## In3NPSb (P1, no. 1)
DFT-LDA results
D(E) averaged from about 0.4 eV below to about 0.4 eV above EF: 0.138 states/eV per atom

## fluorite-type SrCl2 (Fm-3m), -2.4% biaxial strain in the (111) plane
LDA+SOC results
calculated lowest direct bandgap: 5.170 eV
experimental value: unstrained SrCl2 (Fm-3m): band gap = 7.5 eV (Cl K and L2)

## Mo2IrNi (Pmm2, no. 25)
HSE06 hybrid DFT results
lowest zone-center optical phonon frequency (negative if imaginary): 89.44 cm^-1

## Al2O3 (P63/mmc, no. 194), under 8 GPa pressure
rSCAN results
calculated lowest direct bandgap: 5.582 eV
experimental value: Al2O3 (hR10, R-3c) at ambient pressure: band gap = 8.7 eV (ceramic, >99% purity)

## LaO2 (Immm)
PET-MAD-S 1.6 (machine-learned potential) results
mean κ_lat (T = 300 K): 10.58 W/(m·K)
average lattice thermal conductivity of the isotopically pure crystal at 300 K: 10.59 W/(m·K)

## ordered In0.75Al0.25P (I-42m, no. 121)
PET-OMat-S (machine-learned potential) results
volume per atom: 24.8 A^3/atom

## Ca2AuO2Cl (R-3m, no. 166), at the lattice parameters of Ca2AuO2Br
HSE06 hybrid DFT results
calculated Eg: 4.20 eV

## Mg3CdO4 (P-6m2)
BEEF-vdW results
electron effective mass: 0.30 mₑ

## Nb4Au (Fmmm, no. 69)
r2SCAN meta-GGA results
volume per atom: 17.8 A^3/atom

## Hf4O (Pm-3m, no. 221)
MACE-MPA-0 (machine-learned potential) results
K0: 142 GPa

## ordered GaTe0.75Se0.25 (P3m1, no. 156), under 3 GPa pressure
PET-OMat-S+D3(BJ) (machine-learned potential) results
remark: without LO-TO splitting
ω_max(Γ): 299 cm^-1

## Ba2HfS2Se2 (I4/mmm, no. 139), (001) biaxial strain, ε = -1.2%
PET-OMat-S (machine-learned potential) results
strain energy per atom: 3.498 meV atom⁻¹
direction-averaged in-plane stress σip (positive for tension): -1.643 GPa